Computed values

| Crystal | Symmetry | System | Theory | Remark | Result | expt. |
|---|---|---|---|---|---|---|
| TiTaGe₂ | #47 | - | PET-OMat-S (machine-learned potential) | - | compression modulus 137 GPa | - |
| ordered Hf₀.₅Ti₀.₅PdW | #44 | - | r2SCAN meta-GGA | - | mass density 13.12 g/cm³; mean NN distance 2.681 Å; a 5.043 Å; lattice constant b 5.206 Å; c 7.783 Å; mean distance d_avg of the 6 nearest atoms from the Pd site 2.640 Å | - |
| hexagonal FeGe | #191 | -1.5% equibiaxial strain in (101̄0) | HISS | - | total magnetic moment per atom 1.34 μB/atom | unstrained FeGe (cubic B20, P213): saturation moment per atom 0.5 μB |
| Cs₆OS₂ | #164 | - | r2SCAN meta-GGA | - | mass density 4.410 g/cm³; mean NN distance 2.990 Å; a 7.983 Å; c 5.987 Å; mean distance d_avg of the 12 nearest atoms from the S site 3.845 Å | - |
| ordered Na₀.₇₅Li₀.₂₅Cl | #44 | - | HSE06 hybrid DFT | - | E_f -1.90 eV per atom | - |
| ordered Ba₀.₇₅Ca₀.₂₅S | #65 | - | GLLB-SC | - | theoretical E_g (direct) 4.386 eV | - |
| CaGe₂Si₂ | #194 | - | DFT-LDA | - | atomic volume 19.4 Å³ per atom | - |
| ordered Sn₀.₂₅Si₀.₇₅ | #10 | - | GFN1-xTB (tight binding) | - | atomic volume 24.1 Å³ per atom | - |
| Si2CN4 | Aea2 | +1% biaxial strain in the (001) plane, other dimensions held | HSE06 hybrid DFT | - | theoretical E_g (direct) 5.842 eV | - |
| ReRh₂ | #63 | -1% equibiaxial strain in (010) | DFT (PBEsol) | - | lowest zone-center optical phonon frequency (negative if imaginary) 103.3 1/cm | - |
| GeGaSbSe | #156 | - | EV93 | - | orientationally averaged effective hole mass (harmonic average) 0.288 mₑ | - |
| CsRb4I2Cl3 | Immm | - | HSE12s | - | transverse sound velocity v_t of the polycrystalline aggregate 1.360 km s⁻¹; Debye temperature Θ_D from the average sound velocity 128.0 K | - |
| ordered Zn₀.₅Cd₀.₂₅Hg₀.₂₅S₀.₇₅Se₀.₂₅ | #6 | +2.4% equibiaxial strain in (001) | DFT (PBEsol) | - | energy difference ΔE with respect to the unstrained lattice 7.938 meV per atom; average in-plane normal stress (+ tensile, − compressive) 2.323 GPa | - |
| TiCu2Si | F-43m | - | r2SCAN meta-GGA | without LO-TO splitting | highest phonon wavenumber at q = 0 (without LO–TO splitting) 317 1/cm | - |
| MnPt₂Ni₂ | #12 | - | SevenNet-0 (machine-learned potential) | not the ground state | compression modulus 146 GPa | - |
| YSH | #194 | - | PET-OMat-S (machine-learned potential) | - | lowest zone-center optical phonon frequency (negative if imaginary) 120.4 1/cm | - |
| SrIr₂O₆ | #162 | [112̄0]–[11̄00] shear strain: +3.6% | HSE06 hybrid DFT | - | total magnetic moment per atom 0.00 μB/atom | - |
| Mg₇Se₃Te₄ | #160 | - | DFT (PBEsol) | - | atomic volume 30.1 Å³ per atom | - |
| Mn2Fe2In3Ga | Fmmm | - | DFT (PBEsol) | not the ground state | average distance between In and its 12 nearest neighbours 2.785 Å | - |
| LiHgBiF₆ | #143 | +0.5% [0001] uniaxial strain | mBJ | - | theoretical E_g (direct) 5.664 eV | - |
| ordered In₀.₂₅Ga₀.₇₅As | #25 | - | GFN1-xTB (tight binding) | without LO-TO splitting | highest phonon wavenumber at q = 0 (without LO–TO splitting) 246 1/cm | - |
| CuGa₃P₂Se₂ | #115 | - | r2SCAN meta-GGA | - | E_f -0.54 eV per atom | - |
| AgNCO | #63 | +2% equibiaxial strain in (100) | HSE06+D3 | doubtful: it relaxed to a cell whose proportions differ from the given one's by over 8%; without LO-TO splitting | highest phonon wavenumber at q = 0 (without LO–TO splitting) 2288 1/cm | - |
| BeCd4Te5 | I-4 | - | mBJ | - | theoretical band gap 2.04 eV | - |
| MgTa₃C | #221 | - | HISS+SOC | - | density of states within about 0.2 eV of the Fermi energy 0.362 states/eV per atom | - |
| CaLa₂Cd₃ | #123 | - | DFT-LDA | - | density of states within about 0.2 eV of the Fermi energy 0.969 states/eV per atom | - |
| In3Ga3As4Sb2 | P3m1 | - | DFT (PBEsol) | - | G_H 28.23 GPa; E_VRH 72.23 GPa; elastic modulus C11 95.60 GPa; elastic modulus C12 35.30 GPa; elastic modulus C13 29.98 GPa; elastic modulus C33 110.1 GPa | - |
| Ga₂AlP₂Bi | #119 | cell parameters taken from Ga₂AlP₂Sb | r2SCAN meta-GGA | - | mean NN distance 2.424 Å; mean distance d_avg of the 4 nearest atoms from the Bi site 2.628 Å | - |
| Cu2Sb-type MnAlGe | #129 | -2% [001] uniaxial strain | r2SCAN meta-GGA | - | lowest zone-center optical phonon frequency (negative if imaginary) 124.5 1/cm | - |
| VMo₂AlC₂ | #194 | cell parameters taken from TiMo₂AlC₂ | HSE06 hybrid DFT | - | density of states within about 0.4 eV of the Fermi energy 0.482 states/eV per atom | - |
| In₂PdNi | #123 | [001]–[100] shear strain: +2.25% | SCAN+rVV10 | - | density of states within about 0.2 eV of the Fermi energy 0.374 states/eV per atom; mean Fermi speed 8.362 10⁵ m/s; energy difference ΔE with respect to the unstrained lattice 1.897 meV per atom; shearing stress 1.622 GPa | - |
| Nb2PtS4Se2 | P3m1 | - | r²SCAN+D3(BJ) | - | mass density 6.071 g/cm³; mean NN distance 2.476 Å; a 3.477 Å; c 17.43 Å; mean distance d_avg of the 6 nearest atoms from the Nb site 2.520 Å | - |